Compound  Space group  Case  Theory  Theoretical band gap [eV]  measured
CClN  I4mm  pressurized to 4.5 GPa  DFT-LDA  4.32  -
Cd₃PbS₄  Pm  ε_biax = +2.25% in the (001) plane  LAK  1.41  -
Hg₆Se₅Te  P3̄m1  lattice fixed to that of Sn₆Se₅Te  MN12-SX  0.00  -
BaGa₃H₃Ra₂Si₃  R3  -  rMS-RPBEl  0.80  -
Al₂Ga₄InSb₇  R3m  ε_biax = -4.5% in the (0001) plane  HSE  0.62  -
HgPbTe₂  C2/m  R3̄m atomic arrangement  r²SCAN  0.00  -
Ta2N  P-31m  +2.4% uniaxial strain along [1-100], other dimensions held  HSE12  0.00  unstrained Ta2N (phase not stated): band gap 0 eV (metallic, no gap)
Co₂Ni₂PtSi₁₀  R3m  pressurized to 3 GPa  GGA-PBEsol  0.00  -
CoGe  P6₃/mmc  P63/mmc before relaxation  HSE  0.00  CoGe (P213): band gap 0 eV (metallic, no gap)
SSeSn₄Te₂  Cmmm  pressurized to 2 GPa  N12  0.00  -
C2H12F6N6Ti  C2/m  +2.4% biaxial strain in the (001) plane, other dimensions held  GW (G₀W₀@r²SCAN)  7.44  -
MnRhZr₂  Immm  -  GGA-PBEsol  0.00  -